First-principles data

Sn4HfS3Se7 [P3m1] by DFT (LDA) → calculated band gap 0.16 eV
gallium aluminum nitride GaAl2N3 [P3m1], P = 1.5 GPa by r2SCAN0 → calculated band gap 5.37 eV [experiment: GaAl2N3 (alloy, P63mc): band gap = 4.87 eV (film, optical transmittance and reflectance)]
GaBNP [Pmc21] by DFT-HSE06 → calculated band gap 1.39 eV
Lu2Si2O7 [C2/m] by optB88-vdW → calculated band gap 4.63 eV [experiment: optical gap = 7.15 eV (10 K, exciton peak in synchrotron VUV luminescence excitation)]